Calculated properties

1. ClHNi4 (P2/m): DFT-r2SCAN (remark: doubtful: it includes the strain energy of another functional's geometry) formation energy 0.2 eV per atom
2. CdHgS5Zn3 (R3m), +0.8% biaxial strain in the (0001) plane: PET-OMat-S (machine-learned potential) energy relative to the unstrained cell 1.001 meV/atom, mean in-plane stress, positive in tension 0.863 GPa
3. w-BN, +3% uniaxial strain along [11-20]: DFT-PBEsol volume 6 Å³ per atom; vs measured: unstrained BN (F-43m): volume 5.91 Å³/atom (diffraction)
4. Au2In3PdSn6 (Cm), +0.75% biaxial strain in the (100) plane: DFT-PBEsol longest distance from Au to its first shell of neighbours 2.967 Å, strain normal to the (100) plane -1.061 %
5. Hg6SSe2Te3 (P3m1): DFT-PBEsol shear modulus (Hill average) 13.90 GPa, Young's modulus (Hill average) 37.90 GPa, elastic constant C11 69.36 GPa, elastic constant C12 36.23 GPa, elastic constant C13 32.26 GPa, elastic constant C33 76.36 GPa
6. S4SiTi (P2): DFT-HSE06 calculated smallest direct gap 1.843 eV
7. Ga2Ho5Mn3 (I213): DFT-PBE lattice constant a 9.600 Å
8. C5SiSn6 (Cm): r²SCAN+D3(BJ) calculated band gap 0.0 eV
9. Pt2TaSi (Pmc21): r²SCAN+SOC density of states within about 0.2 eV of the Fermi level 0.431 states/eV per atom
10. NW (P63mc): DFT-PBEsol lattice constant a 2.887 Å, lattice constant c 6.397 Å, density 14.23 g/cm³, mean distance to the nearest neighbour 1.986 Å; vs measured: NW (hexagonal, P-6m2): density 15940 kg/m³
11. ordered Mg0.5Hg0.5O (P3m1): DFT-PBEsol (remark: doubtful) lowest optical phonon at the zone centre (negative if imaginary) 39.18 cm⁻¹
12. Te2Zr (P-3m1), +3% biaxial strain in the (0001) plane: PBE+D3(BJ) density of states within about 0.2 eV of the Fermi level 0.296 states/eV per atom, mean Fermi velocity 4.478 10⁵ m/s, energy relative to the unstrained cell 12.85 meV/atom, mean in-plane stress, positive in tension 2.300 GPa